First-principles data

According to mBJ, the yttrium scandium tantalum oxide YScTa2O8 (space group P2) (remark: doubtful) has a harmonic average of the effective mass of holes over crystal directions of 3.382 m0.
At the DFT-PBEsol level, neutral interstitial Ti (Ti_{i}) in rubidium titanium selenide RbTi5Se8 (space group C2/m) (28-atom supercell) (remark: doubtful: it relaxed to a cell whose proportions differ from the given one's by over 8%) shows an average DOS within approximately ±0.4 eV of the Fermi level of 0.637 states/eV per atom.
According to DFT (r2SCAN), a Cl substitutional on S (ClS) in ordered Mg0.25Hg0.75S (space group P-43m) (1/32 substitution) has a substitution energy E_sub of -0.3 eV.
At the BLYP level, a substitutional Cr atom (CrNb) in bcc Nb (1/32 substitution) (remark: doubtful: it includes the strain energy of another functional's geometry) shows a substitution energy E_sub of 0.4 eV.
At the DFT (r2SCAN) level, a Sn substitutional on Ga (SnGa) in zirconium gallium antimonide Zr2GaSb3 (space group P-4m2) (1/4 substitution) shows an average DOS within approximately ±0.4 eV of the Fermi level of 0.341 states/eV per atom.
According to DFT (LDA), a Fe substitutional on Co (FeCo) in scandium cobalt titanium silicide ScCoTiSi2 (space group C2/m) (1/6 substitution) has an average DOS within approximately ±0.4 eV of the Fermi level of 0.674 states/eV per atom.
At the DFT (LDA) level, a Sb substitutional on S (SbS) in HInS (space group P-1) (1/8 substitution) (remark: doubtful: it includes the strain energy of another functional's geometry) shows a substitution energy E_sub of 2.5 eV.
At the MACE-MPA-0 (machine-learned potential) level, the (11-20) surface of CrB2 (space group R-3m) (4.3 Å film) shows a surface energy of 3.0 J/m2.
According to DFT (r2SCAN), the (010) surface of WCoPt (space group Imm2) (9.2 Å film) has an average DOS within approximately ±0.2 eV of the Fermi level of 0.879 states/eV per atom, a spin polarization near the Fermi level of -21.25 % and a maximum spin magnetic moment on a single atom of 1.915 μ_B.
According to vdW-DF2, Mg substituting for Bi in CaBi2O4 (space group C2/m) (1 in 8) has a total magnetic moment per cell of 0.999 μ_B and a maximum spin magnetic moment on a single atom of 0.146 μ_B.
According to rVV10, a sheet of BiTe2 (space group C2/m) (1 layer) has an electron effective mass of 0.18 m0.
At the SCAN+rVV10 level, the potassium rubidium cadmium phosphide KRb3CdP2 (space group R3m) shows a formation energy of -0.4 eV per atom.
According to DFT-PBEsol, the gold antimonide Au2Sb (space group P63/mmc) has an average DOS within approximately ±0.2 eV of the Fermi level of 0.343 states/eV per atom.
At the hybrid DFT (HSE06) level, the (1 0 0) facet of intermetallic Rh2InSn (space group I4/mmm) (8.7-Å-thick slab) (remark: doubtful: it includes the strain energy of another functional's geometry) shows a surface energy of 1.0 J/m2.
At the HISS level, the (11-20) facet of lithium manganese iridium oxide LiMnIrO6 (space group P312) (10.0-Å-thick slab) (remark: doubtful: this k-mesh is coarse for a metal) shows an electron affinity χ of 6.4 eV.
At the HSEsol level, the (110) surface of HfTiGe4 (space group C2/m) (8.9 Å film) shows an average DOS within approximately ±0.2 eV of the Fermi level of 0.388 states/eV per atom.
According to r²SCAN+D3(BJ), the (0 0 1) facet of orthorhombic antiperovskite Ba3GeO (14.9-Å-thick slab) has a surface energy of 0.6 J/m2.
At the DD-RSH-CAM level, a Si substitutional on Sn (SiSn) in pyrochlore La2O7Sn2 (1/8 substitution) shows a computed width of the largest electronic gap close to E_F of 5.758 eV and a computed energy gap between occupied and unoccupied states of 5.758 eV. Measurements on undoped La2O7Sn2 (cubic, Fd-3m) find an optical gap of 3.93 eV (hydrothermal powder, 13 nm crystallites, from absorption edge, UV-vis diffuse reflectance).
According to DFT-PBEsol, the calcium lanthanum telluride CaLa3Te4 (space group P63/mmc) has a formation energy of -1.6 eV per atom.
At the MACE-MPA-0 (machine-learned potential) level, a Fe substitutional on Mo (FeMo) in intermetallic Ta2Mo (space group C2/m) (1/12 substitution) shows a substitution energy E_sub of 0.6 eV.
According to EV93, W3SeO12 (space group R-3) (remark: doubtful) has a harmonic average of the effective mass of holes over crystal directions of 3.970 m0.
According to DFT (LDA), Si substituting for Sb in Li3SbS3 (space group R-3) (1 in 4) has a computed energy gap between occupied and unoccupied states of 0.544 eV.
According to HSE12s, a sheet of SiSbTe3 (space group R-3) (4 layers) has a computed band gap E_g of 1.0 eV. In the lab, bulk SiSbTe3 (R-3) shows a band gap of 0.6 eV (powder, optical absorption edge).
At the PET-MAD-S 1.6 (machine-learned potential) level, a Cd substitutional on Zn (CdZn) in intermetallic SrMgZn (space group P-6m2) (1/12 substitution) shows a substitution energy E_sub of -0.3 eV.